Computed values

According to DFT-PBE, face-centered cubic Pd has an average volume per atom of 15 Å^3/atom. As measured, it has a volume of 14.71 Å³/atom (diffraction).
At the DFT (LDA) level, ScAlP2 (P3m1) (at 1 GPa) shows an average volume per atom of 22 Å^3/atom.
According to rSCAN, orthorhombic In2 S1 Te1 (Fmmm) (+1% equibiaxial strain in (001)) has an average volume per atom of 31 Å^3/atom.
According to DFT-PBE, orthorhombic Ag3 Al4 (Amm2) has an average volume per atom of 17 Å^3/atom.
At the rev-vdW-DF2 level, hexagonal Al1 Ge1 N1 Ti1 (P-6m2) (pressurized to 1.5 GPa) shows an average volume per atom of 16 Å^3/atom.
At the DFT-PBE level, monoclinic C1 N2 Nb3 (C2/m) (under uniaxial strain of +1.2% in the [001] direction) shows an average volume per atom of 11 Å^3/atom.
According to SevenNet-0 (machine-learned potential), diamond cubic Si (Fd-3m) has an average volume per atom of 20 Å^3/atom. When Si (Fd-3m) is measured, the volume is 20.02 Å³/atom (300 K, diffraction).
According to DFT (LDA), monoclinic Ge1 Sn2 Zr3 (Cm) has an average volume per atom of 21 Å^3/atom.
At the SevenNet-l3i5 (machine-learned potential) level, MnFeNi6 (P4/mmm) shows an average volume per atom of 11 Å^3/atom.
At the DFT-PBEsol level, Sc2AlGaO6 (R3) (+2.4% biaxial strain in the (0001) plane) shows an average volume per atom of 10 Å^3/atom.
According to DFT-PBE, monoclinic C3 Si2 Sn1 (Cm) has an average volume per atom of 12 Å^3/atom.
At the MACE-MPA-0+D3(BJ) (machine-learned potential) level, rhombohedral N8 Pb1 Si5 (R-3m) shows an average volume per atom of 9 Å^3/atom.
At the PBE+U level, orthorhombic Ag2 F7 Mn1 Zn1 (Imma) shows an average volume per atom of 14 Å^3/atom.
At the PET-OMat-S (machine-learned potential) level, NaGeI3 (Pm-3m) shows an average volume per atom of 42 Å^3/atom.
At the rSCAN level, orthorhombic Ge1 Si1 (Pmma) (-3% equibiaxial strain in (100)) shows an average volume per atom of 20 Å^3/atom.
At the PW91 level, orthorhombic Ge1 N2 Zn1 (Pmn21) shows an average volume per atom of 12 Å^3/atom. Experiment gives Ge1 N2 Zn1 (Pna21) a volume of 11.40 Å³/atom (diffraction).
At the DFT-r2SCAN level, tetragonal Hf2 O6 Pb1 Sr1 (I-42m) shows an average volume per atom of 14 Å^3/atom.
At the DFT-r2SCAN level, orthorhombic Co1 Ir1 Pt1 Ru1 Si8 (Pmm2) shows an average volume per atom of 15 Å^3/atom.
At the DFT-PBEsol level, orthorhombic Hf1 Nb3 Si4 (Pmmn) shows an average volume per atom of 16 Å^3/atom.
At the PET-OMat-S (machine-learned potential) level, tetragonal Se8 Ta1 W1 (P422) shows an average volume per atom of 23 Å^3/atom.
At the PBE+U level, orthorhombic Ge1 O4 Zr1 (Cmmm) shows an average volume per atom of 11 Å^3/atom. Experiment gives Ge1 O4 Zr1 (I41/a) a volume of 10.41 Å³/atom (diffraction).
According to DFT-PBE, tetragonal As4 Mg7 Mn1 (P-42m) has an average volume per atom of 23 Å^3/atom.
According to DFT-PBE, monoclinic Ni1 Pd2 Pt1 Si4 (Pm) (-2.4% equibiaxial strain in (001)) has an average volume per atom of 14 Å^3/atom.
According to DFT-PBEsol, monoclinic Ga1 In3 N4 (C2/m) (+1.6% equibiaxial strain in (001)) has an average volume per atom of 12 Å^3/atom.
According to GFN1-xTB (tight binding), monoclinic As3 Ga4 P1 (Pm) (pressurized to 1 GPa) has an average volume per atom of 23 Å^3/atom.
According to DFT-PBE, MgCdZn3O5 (R3m) has an average volume per atom of 13 Å^3/atom.
According to DFT-PBE, Li2MnNbO4 (Imma) (-0.75% biaxial strain in the (010) plane) has an average volume per atom of 10 Å^3/atom.
At the DFT-PBEsol level, trigonal O2 Ti1 (P3121) shows an average volume per atom of 20 Å^3/atom. Experimentally, O2 Ti1 (P42/mnm) has a volume of 10.40 Å³/atom (diffraction).
At the vdW-DF-C09 level, 2H-WSe2 (P63/mmc) shows an average volume per atom of 20 Å^3/atom. Measurements on WSe2 (P63/mmc) find a volume of 20.26 Å³/atom (diffraction).
At the SevenNet-0 (machine-learned potential) level, rhombohedral Al3 In5 P8 (R3m) (ordering with R3m symmetry, 38% of pairs unlike) shows an average volume per atom of 24 Å^3/atom.
At the RPBE level, rock-salt ZrN (Fm-3m) shows an average volume per atom of 12 Å^3/atom. In the lab, it shows a volume of 11.99 Å³/atom (diffraction).
At the MACE-MPA-0 (machine-learned potential) level, In6AlGaP8 (Amm2) shows an average volume per atom of 20 Å^3/atom.